1. MoSe$_4$Sn, 2D slab: DFT (PBEsol) density of states within about 0.2 eV of the Fermi energy 0.571 states/eV per atom
2. TiTa4VC4 [C2/m], +2% biaxial strain in the (001) plane, other dimensions held: DFT (PBEsol) density of states within about 0.2 eV of the Fermi energy 0.274 states/eV per atom, energy relative to the unstrained structure 18.50 meV/atom, direction-averaged in-plane stress σ$_{ip}$ (positive for tension) 11.97 GPa
3. tetragonal PbSe$_2$Zn [I4/mcm, no. 140], constrained to the PbZnTe$_2$ lattice: r2SCAN meta-GGA (remark: doubtful) density of states within about 0.2 eV of the Fermi energy 0.068 states/eV per atom
4. Ga2SeTe2 [R-3m]: rev-vdW-DF2 density of states within about 0.2 eV of the Fermi energy 0.418 states/eV per atom, arithmetic mean of the Voigt and Reuss shear moduli 11.98 GPa, polycrystalline Young's modulus (Hill) 32.72 GPa, single-crystal elastic constant C11 72.21 GPa, single-crystal elastic constant C12 40.98 GPa, single-crystal elastic constant C13 27.94 GPa
5. cubic FeO [Fm$\bar{3}$m, no. 225], -1% biaxial strain parallel to (001): LAK density of states within about 0.2 eV of the Fermi energy 0.558 states/eV per atom, mean Fermi velocity ⟨v$_F$⟩ 3.530 10⁵ m/s, degree of spin polarisation around E$_F$ -99.99 %, largest on-site spin moment 3.694 Bohr magnetons [experimental value: FeO (Fm-3m): ordered moment 4.03 μB (for Fe, for the composition Fe₀.₉₉O, at 8 K, by neutron diffraction, on a powder)]
6. monoclinic Ag$_2$PdSn [Pm, no. 6], -2% uniaxial deformation along [001]: DFT (PBEsol) density of states within about 0.2 eV of the Fermi energy 0.351 states/eV per atom, energy relative to the unstrained structure 2.056 meV/atom, stress along the uniaxial loading direction (positive for tension) -2.108 GPa
7. D03 Fe$_3$Ga, constrained to the Fe$_3$Si lattice: DFT (PBE) density of states within about 0.2 eV of the Fermi energy 0.789 states/eV per atom, mean Fermi velocity ⟨v$_F$⟩ 2.571 10⁵ m/s, degree of spin polarisation around E$_F$ -30.79 %, largest on-site spin moment 2.346 Bohr magnetons [experimental value: unstrained Fe3Ga (Fm-3m): ordered moment 1.7 μB (for Fe)]
8. trigonal Rh$_3$Si$_2$ [P$\bar{3}$m1, no. 164], +3% biaxial strain parallel to (10$\bar{1}$0): DFT (PBEsol) density of states within about 0.2 eV of the Fermi energy 0.261 states/eV per atom, energy relative to the unstrained structure 22.79 meV/atom, direction-averaged in-plane stress σ$_{ip}$ (positive for tension) 8.599 GPa
9. tetragonal ordered Hf$_{0.5}$Zr$_{0.5}$B [P4/mmm, no. 123]: r2SCAN meta-GGA density of states within about 0.2 eV of the Fermi energy 0.539 states/eV per atom, mean Fermi velocity ⟨v$_F$⟩ 6.866 10⁵ m/s
10. orthorhombic FeMn$_5$Sn$_2$ [Amm2, no. 38]: DFT (PBEsol) density of states within about 0.2 eV of the Fermi energy 0.826 states/eV per atom, degree of spin polarisation around E$_F$ 18.87 %, largest on-site spin moment 1.647 Bohr magnetons
11. delta-TiH2 [Fm-3m], -2.25% biaxial strain in the (110) plane: DFT (PBEsol) density of states within about 0.2 eV of the Fermi energy 0.448 states/eV per atom, direction-averaged in-plane stress σ$_{ip}$ (positive for tension) -2.813 GPa
12. hexagonal Fe$_6$GaSn [P$\bar{6}$m2, no. 187], NM calculation: r2SCAN meta-GGA density of states within about 0.2 eV of the Fermi energy 2.537 states/eV per atom
13. trigonal HfMoS$_3$Te [P3m1, no. 156], -1% biaxial strain parallel to (0001): optB88-vdW density of states within about 0.2 eV of the Fermi energy 0.235 states/eV per atom
14. hcp Ru, at p = 8 GPa: vdW-DF-cx density of states within about 0.2 eV of the Fermi energy 0.747 states/eV per atom, mean Fermi velocity ⟨v$_F$⟩ 7.195 10⁵ m/s
15. trigonal CCa$_2$OSr [P3m1, no. 156]: DFT (PBE) density of states within about 0.2 eV of the Fermi energy 0.896 states/eV per atom
16. MnP-type NiSi, +2.25% [010]/[100] shear strain: AM05 density of states within about 0.2 eV of the Fermi energy 0.257 states/eV per atom, energy relative to the unstrained structure 2.686 meV/atom, shearing stress (τ) 3.264 GPa